Computed values

compound	symmetry	case	functional	remark	result	measured
NbV₂S₃	R32	-	SCAN	-	density of states N(E) averaged over approximately EF ± 0.4 eV 0.710 states/eV per atom; alloy formation enthalpy from the P6̄m2 parent compounds NbS and VS 28.81 meV atom⁻¹	-
HfVPt2	Imma	-	OFR2	-	density of states N(E) averaged over approximately EF ± 0.4 eV 0.757 states/eV per atom	-
Sb₄Al₃PAs₆	R3m	-	TM	-	density of states N(E) averaged over approximately EF ± 0.4 eV 0.169 states/eV per atom	-
TiTa₂V₃N₆	P3m1	in the unit cell of TiTa₂Nb₃N₆	optB88-vdW	-	density of states N(E) averaged over approximately EF ± 0.4 eV 0.362 states/eV per atom; near-EF spin polarization -9.81 %; largest local spin magnetic moment μ_spin 0.505 μB	-
Sr₂Mo₄Si₃GeC₂	I4mm	-	DFT (PBEsol)	-	density of states N(E) averaged over approximately EF ± 0.4 eV 0.470 states/eV per atom; Voigt–Reuss–Hill shear modulus 99.08 GPa; Young's modulus E in the Hill approximation 244.1 GPa; maximum zone-centre vibrational frequency of the computational cell 721.0 cm^-1; alloy formation enthalpy from the P4/mmm parent compounds SrMo₂Si₂C and SrMo₂Ge₂C -1.100 meV atom⁻¹; νH 0.232	-
Mn₃CuN	P4̄m2	in the unit cell of Mn₃GaN	optB88-vdW	-	density of states N(E) averaged over approximately EF ± 0.4 eV 0.911 states/eV per atom; largest local spin magnetic moment μ_spin 2.304 μB	unstrained Mn3CuN (tetragonal, P4/mmm): ordered moment 2.85 μB (for Mn, Mn I and II sites, approximate)
PtMgIn	F4̄3m	-	r2SCAN+SOC	-	density of states N(E) averaged over approximately EF ± 0.4 eV 0.420 states/eV per atom	-
Y10PN	P2/m	-	r2SCAN+SOC	-	density of states N(E) averaged over approximately EF ± 0.4 eV 1.183 states/eV per atom	-
TlSe-type InGaSe₂	-	-	DFT-LDA	-	density of states N(E) averaged over approximately EF ± 0.4 eV 0.115 states/eV per atom	-
VMoSi2Ge2	Cm	-	r2SCAN meta-GGA	-	density of states N(E) averaged over approximately EF ± 0.4 eV 0.338 states/eV per atom; maximum zone-centre vibrational frequency of the computational cell 355.3 cm^-1; alloy formation enthalpy from the C2/m parent compounds VMoSi₄ and VMoGe₄ 31.39 meV atom⁻¹	-
TiMo₃Si₂C₆	P3m1	uniaxially strained by +0.75% along [0001]	r2SCAN meta-GGA	-	density of states N(E) averaged over approximately EF ± 0.4 eV 0.416 states/eV per atom; elastic strain energy 0.734 meV atom⁻¹; uniaxial stress σ (positive in tension) 2.401 GPa	-
TiVSi₂C₄	Pm	-	AM05	-	density of states N(E) averaged over approximately EF ± 0.4 eV 0.432 states/eV per atom; alloy formation enthalpy from the Pmm2 parent compounds TiSi₃C₄ and TiV₃C₄ 77.06 meV atom⁻¹	-
Pd₃Ni₃Cu₂AuIn₃	P1̄	-	r2SCAN meta-GGA	doubtful: the average over energy may be far from the value at the Fermi level itself, and can even change the other way	density of states N(E) averaged over approximately EF ± 0.4 eV 0.379 states/eV per atom	-
Ca2Co4B4ON	Cmmm	-	r2SCAN meta-GGA	-	density of states N(E) averaged over approximately EF ± 0.4 eV 0.507 states/eV per atom	-
anti-rutile Ti₂N	-	-	r2SCAN meta-GGA	-	density of states N(E) averaged over approximately EF ± 0.4 eV 0.468 states/eV per atom	-
Ta₅Si	P2/m	-	HSE12s	doubtful	density of states N(E) averaged over approximately EF ± 0.4 eV 0.566 states/eV per atom	-
Nb3SnS8	P-3m1	-	optPBE-vdW	-	density of states N(E) averaged over approximately EF ± 0.4 eV 0.462 states/eV per atom	-
Ca3Cu2O5	Immm	-	MS1	-	density of states N(E) averaged over approximately EF ± 0.4 eV 0.190 states/eV per atom	-
Co4NiPtGa6	I4/mmm	at 15 GPa	DFT (PBEsol)	-	density of states N(E) averaged over approximately EF ± 0.4 eV 0.392 states/eV per atom	-
TaV₅N₃	Cm	-	DFT (PBEsol)	-	density of states N(E) averaged over approximately EF ± 0.4 eV 0.588 states/eV per atom; Voigt–Reuss–Hill shear modulus 151.4 GPa; Young's modulus E in the Hill approximation 386.5 GPa; maximum zone-centre vibrational frequency of the computational cell 707.6 cm^-1; alloy formation enthalpy from the P3̄1m parent compounds Ta₂N and V₂N 28.59 meV atom⁻¹; νH 0.276	-
LaGaOTe₂	Pca2₁	in the unit cell of LaGaOSe₂	DFT (PBEsol)	-	density of states N(E) averaged over approximately EF ± 0.4 eV 0.155 states/eV per atom	-
Fe₃GaZn₂	P6/mmm	-	DFT (PBEsol)	not the ground state	density of states N(E) averaged over approximately EF ± 0.4 eV 1.024 states/eV per atom; Voigt–Reuss–Hill shear modulus 27.73 GPa; Young's modulus E in the Hill approximation 76.14 GPa; elastic stiffness coefficient c11 140.4 GPa; elastic stiffness coefficient c12 118.5 GPa; elastic stiffness coefficient c13 42.51 GPa	-
Ga₂Sb	P6₃/mmc	-	rev-vdW-DF2	-	density of states N(E) averaged over approximately EF ± 0.4 eV 0.392 states/eV per atom; maximum zone-centre vibrational frequency of the computational cell 133.4 cm^-1	-
YCuAg₃Zn₂	Fmm2	-	GAM	-	density of states N(E) averaged over approximately EF ± 0.4 eV 0.466 states/eV per atom; alloy formation enthalpy from the I4/mmm parent compounds YCu₄Zn₂ and YAg₄Zn₂ 16.62 meV atom⁻¹	-
Sr₃Ga₂Se₆	I4/mmm	-	r2SCAN meta-GGA	-	density of states N(E) averaged over approximately EF ± 0.4 eV 0.192 states/eV per atom	-
MgNi2Sb	Immm	-	DFT (PBEsol)	-	density of states N(E) averaged over approximately EF ± 0.4 eV 0.448 states/eV per atom; maximum zone-centre vibrational frequency of the computational cell 290.9 cm^-1	-
CoAgNi₄Ga₂	I4/mmm	-	PBEsol+SOC	-	density of states N(E) averaged over approximately EF ± 0.4 eV 0.997 states/eV per atom; largest local spin magnetic moment μ_spin 1.442 μB; magnitude of the largest atomic orbital magnetic moment 0.143 μB	-
Ba₂Ni	R3̄m	-	r2SCAN meta-GGA	-	density of states N(E) averaged over approximately EF ± 0.4 eV 0.649 states/eV per atom; maximum zone-centre vibrational frequency of the computational cell 110.0 cm^-1	-
YRuO3	Pnma	-	DFT (PBEsol)	-	density of states N(E) averaged over approximately EF ± 0.4 eV 0.578 states/eV per atom; near-EF spin polarization -30.46 %; Voigt–Reuss–Hill shear modulus 67.96 GPa; Young's modulus E in the Hill approximation 183.9 GPa; largest local spin magnetic moment μ_spin 0.586 μB; νH 0.353	ordered moment 0.33 μB (for Ru, 1.7 K, neutron powder diffraction)
CrMoNi₈	P4/m	-	optB88-vdW	-	density of states N(E) averaged over approximately EF ± 0.4 eV 1.274 states/eV per atom; alloy formation enthalpy from the I4/m parent compounds CrNi₄ and MoNi₄ 4.801 meV atom⁻¹	-
MgZnZr₂Rh₂	Imma	-	HSE06 hybrid DFT	-	density of states N(E) averaged over approximately EF ± 0.4 eV 0.453 states/eV per atom; alloy formation enthalpy from the P4/nmm parent compounds MgZrRh and ZnZrRh 1.452 meV atom⁻¹	-
TaNbWMn	Imm2	-	r2SCAN-L	-	density of states N(E) averaged over approximately EF ± 0.4 eV 0.656 states/eV per atom	-